{"formula": "monoclinic Ga2S3", "sg": "Cc", "xc": "revTPSS", "volume [Å^3/atom]": 22.1, "experimental value": "volume 21.34 Å³/atom (294 K, diffraction)"}